First-principles data

Formula & Space group & Case & Method & Remark & Result & measured \\
\hline
AlGaNSb & Pmn2_1 & - & vdW-DF-C09 & - & density of states within about 0.2 eV of the Fermi level 0.286 states/eV per atom & - \\
rutile SnO2 & P42/mnm & -3% uniaxial strain along [001] & r2SCAN & - & energy relative to the unstrained cell 12.35 meV/atom; uniaxial stress, positive in tension -10.79 GPa & - \\
V8SiGe3 & P422 & - & PBEsol & without LO-TO splitting & highest zone-center phonon frequency 431 cm-1 & - \\
Cu8F6S & R-3 & - & PET-MAD-S 1.6 (machine-learned potential) & - & bulk modulus 65 GPa & - \\
S3Zr & P2_1/m & -1% uniaxial strain parallel to [100] & GFN1-xTB (tight binding) & doubtful: it relaxed to a cell whose proportions differ from the given one's by over 8%; without LO-TO splitting & highest zone-center phonon frequency 468 cm-1 & unstrained S3Zr (ZrSe3 type, P21/m): highest zone-centre phonon = 530 cm⁻¹ (Ag mode, S-S pair stretch, Raman) \\
Mg2AgInSe4 & I-42m & at 2 GPa & PET-OMat-S+D3(BJ) (machine-learned potential) & - & volume 25.8 Å³/atom & - \\
MgAg2Al2 & C2/m & +3.6% biaxial strain in the (001) plane, other dimensions held & EAM (force field) & doubtful: it relaxed to a cell whose proportions differ from the given one's by over 8%; without LO-TO splitting & highest zone-center phonon frequency 212 cm-1 & - \\
La3YIn2Se3S3 & Cm & - & r2SCAN & - & density of states within about 0.4 eV of the Fermi level 0.447 states/eV per atom & - \\
Cu4Si & Cmmm & - & WC & - & density of states within about 0.2 eV of the Fermi level 0.349 states/eV per atom & - \\
BHf3N2 & Immm & - & HSE06 & - & computed band gap 0.00 eV & - \\
Hf2Ti2O & P4/mmm & +2% uniaxial strain along [110] & HSEsol & - & computed band gap 0.00 eV & - \\
CCuNO & Cmcm & - & HLE17 & - & computed band gap 2.61 eV & - \\
ordered Ba0.75Ca0.25Se & P4/mmm & [110] axis strained by -4.5%, remaining dimensions unchanged & HSE06 & - & computed band gap 2.58 eV & - \\
LaRu2Sn2Y & P4mm & - & PBEsol & - & formation energy -0.55 eV/atom & - \\
rock-salt YN & Fm-3m & +1.5% biaxial strain in the (001) plane & HISS & - & computed band gap 1.56 eV & unstrained YN (Fm-3m): band gap = 1.5 eV \\
ScIn2GaN4 & C2/m & - & DD-r2SCANH & - & computed band gap 1.93 eV & - \\
Co3Sn2Ge2 & Immm & - & r2SCAN & - & formation energy 0.17 eV/atom & - \\
wurtzite CdTe & P63mc & - & bond-order (force field) & - & volume 34.1 Å³/atom & CdTe (F-43m): volume = 34.01 Å³/atom (diffraction) \\
In3Ga3As2Bi4 & Pmm2 & - & PBEsol & - & formation energy 0.00 eV/atom & - \\
LiPd2Sn & Fm-3m & - & r2SCAN & - & formation energy -0.65 eV/atom & - \\
Cd3S2Te2Zn & P3m1 & under 3 GPa pressure & r2SCANh & - & computed band gap 1.11 eV & - \\
Bi2OS2 & P4/nmm & (001) in-plane biaxial strain of +3% & vdW-DF-C09 & - & volume 22.6 Å³/atom & - \\
InAlGa2Sb4 & Amm2 & - & LDA & - & bulk modulus 53 GPa & - \\
O4RhScZn & Imma & (100) in-plane biaxial strain of +0.75% & MACE-MPA-0 (machine-learned potential) & - & volume 11.9 Å³/atom & - \\
Cs2Na2Mg4As3P & I4mm & at 4 GPa & PBEsol & doubtful & mean electronic relative permittivity 7.644; long-wavelength refractive index (mean over directions) 2.765 & - \\
AsNaTe2Zr2 & R-3m & - & r2SCAN & without LO-TO splitting & highest zone-center phonon frequency 247 cm-1 & - \\
AuI2In & C2/m & +0.5% uniaxial strain parallel to [100] & r2SCAN & - & volume 40.3 Å³/atom & - \\
Li2Ga2S2TeSe & C2 & - & r2SCAN & - & mean distance from Te to its 4 nearest neighbours 2.656 Å; mean distance from Se to its 4 nearest neighbours 2.476 Å & - \\
Cd5Hg2S6Se & Imm2 & -2% uniaxial strain parallel to [100] & HSE06 & without LO-TO splitting & highest zone-center phonon frequency 295 cm-1 & - \\
MoN3NbZr & P3m1 & - & r2SCAN & without LO-TO splitting & highest zone-center phonon frequency 559 cm-1 & - \\
Cs2O8PbSe2 & R-3m & - & LDA & - & volume 16.8 Å³/atom & - \\
MgScTa & P3m1 & - & PBEsol & without LO-TO splitting & highest zone-center phonon frequency 258 cm-1 & - \\